DFT results

Q: What does HSE06 hybrid DFT give for BSb (P42/mnm)?
A: The calculated bandgap is 1.19 eV.

Q: What does DFT (PBEsol) give for monoclinic In2F3 (indium fluoride) (C2/m, #12) (+0.75% (001) biaxial strain)?
A: The calculated bandgap is 1.05 eV.

Task: estimate the HSE06 hybrid DFT result for rhombohedral CsTaF6 (cesium tantalum fluoride) (R-3, #148) (remark: doubtful: it relaxed to a cell whose proportions differ from the given one's by over 8%).
Answer: calculated bandgap 8.71 eV

Q: What does HSE06+D3(BJ) give for monoclinic C8H4Cl2N2 (C2/c, #15) (pressurized to 8 GPa)?
A: The calculated bandgap is 2.63 eV.

Q: What does HSE06+D3 give for triclinic C6H10Cl4N4Pt (P-1, #2) (pressurized to 6 GPa)?
A: The calculated bandgap is 3.87 eV.

Q: What does DD-RSH-CAM give for cubic NaGdRuH6 (sodium gadolinium ruthenium hydride) (F-43m, #216)?
A: The calculated bandgap is 4.70 eV.

Q: What does r2SCAN0 give for CaPb2O5 (P-1)?
A: The calculated bandgap is 2.42 eV.

Task: estimate the HSE06 hybrid DFT result for ScTi2As (Cmcm).
Answer: calculated bandgap 0.00 eV

Q: What does HSE06 hybrid DFT give for tetragonal CaH2 (calcium hydride) (P4/nmm, #129)?
A: The calculated bandgap is 3.84 eV.

Task: estimate the HSEsol result for orthorhombic Pd-In-Pb compound Pd2InPb3 (Fmm2, #42).
Answer: calculated bandgap 0.00 eV

Q: What does DFT (PBEsol) give for monoclinic Hf2Nb2B3 (hafnium niobium boride) (C2/m, #12) (+1% (001) biaxial strain)?
A: The calculated bandgap is 0.00 eV.

Q: What does optB86b-vdW give for rhombohedral Au-In-Bi compound Au6In5Bi (R32, #155)?
A: The calculated bandgap is 0.00 eV.

Task: estimate the evGW0@PBEsol result for orthorhombic-I O2Zr (Pbca, #61).
Answer: calculated bandgap 5.54 eV
In the lab, O2Zr (phase not stated) shows a band gap of 5.6 eV.

Q: What does rev-vdW-DF2 give for monoclinic C6H8I2N2Ni (P2/c, #13)?
A: The calculated bandgap is 0.81 eV.

Task: estimate the M06-SX result for tetragonal BaSe2Te (P-42_1m, #113).
Answer: calculated bandgap 2.23 eV

Q: What does HSE06 hybrid DFT give for rhombohedral Hg2S3TeZn2 (R3m, #160)?
A: The calculated bandgap is 0.53 eV.

Q: What does optB88-vdW give for trigonal Pt2PdSe6 (platinum palladium selenide) (P-31m, #162) (ordered, space group P-31m, 67% unlike pairs)?
A: The calculated bandgap is 0.00 eV.

Task: estimate the DFT (PBEsol) result for NaVS2 (R3m) (remark: not the ground state).
Answer: calculated bandgap 0.00 eV

Task: estimate the r2SCAN+rVV10 result for hexagonal Mo3VS8 (molybdenum vanadium sulfide) (P-6m2, #187) (pressurized to 1.5 GPa).
Answer: calculated bandgap 0.00 eV

Q: What does r2SCAN meta-GGA give for monoclinic PdPt2SbTe (P2_1/m, #11) (lattice parameters set to PdPt2AsTe values)?
A: The calculated bandgap is 0.00 eV.

Task: estimate the HSE06 hybrid DFT result for rhombohedral MgBe2Zn2S5 (magnesium beryllium zinc sulfide) (R3m, #160) (ordered, space group R3m, 10% unlike pairs).
Answer: calculated bandgap 3.74 eV

Task: estimate the r2SCAN+D3(BJ) result for hexagonal GaSeTeTl (P-6m2, #187) (-1.5% (0001) biaxial strain).
Answer: calculated bandgap 0.00 eV

Q: What does WC give for hexagonal CaLa2HfO6 (calcium lanthanum hafnium oxide) (P-6m2, #187)?
A: The calculated bandgap is 0.54 eV.

Q: What does HSE06 hybrid DFT give for tetragonal CaZrPb2O6 (calcium zirconium lead oxide) (P4mm, #99) (lattice parameters set to CaTiPb2O6 values)?
A: The calculated bandgap is 2.18 eV.

Task: estimate the OFR2 result for tetragonal Hf-Ti-Cu compound HfTiCu (P4/nmm, #129) (+0.75% (110) biaxial strain).
Answer: calculated bandgap 0.00 eV

Q: What does r2SCAN meta-GGA give for orthorhombic CH2ClI (Pna2_1, #33) (+0.5% (001) biaxial strain)?
A: The calculated bandgap is 3.79 eV.

Q: What does r2SCAN meta-GGA give for hexagonal BaSrRu2O6 (barium strontium ruthenium oxide) (P6_3/mmc, #194) (pressurized to 4 GPa)?
A: The calculated bandgap is 0.00 eV.

Q: What does HSE06 hybrid DFT give for orthorhombic Bi2O6Se (Ccce, #68)?
A: The calculated bandgap is 3.41 eV.

Task: estimate the DD-PBE0 result for orthorhombic AgClH2O (Pmma, #51).
Answer: calculated bandgap 3.93 eV

Task: estimate the HSE06 hybrid DFT result for rhombohedral Bi8Te3 (bismuth telluride) (R-3m, #166) (-1% (0001) biaxial strain).
Answer: calculated bandgap 0.00 eV

Q: What does evGW0@r2SCAN give for B-O5Ta2 (+1% (001) biaxial strain)?
A: The calculated bandgap is 4.84 eV.
Experiment gives unstrained O5Ta2 (Amm2) a band gap of 4.0 eV (powder, diffuse reflectance).

Q: What does BEEF-vdW give for hexagonal Sr-Ni-Pd-Sn compound SrNiPdSn (P-6m2, #187)?
A: The calculated bandgap is 0.00 eV.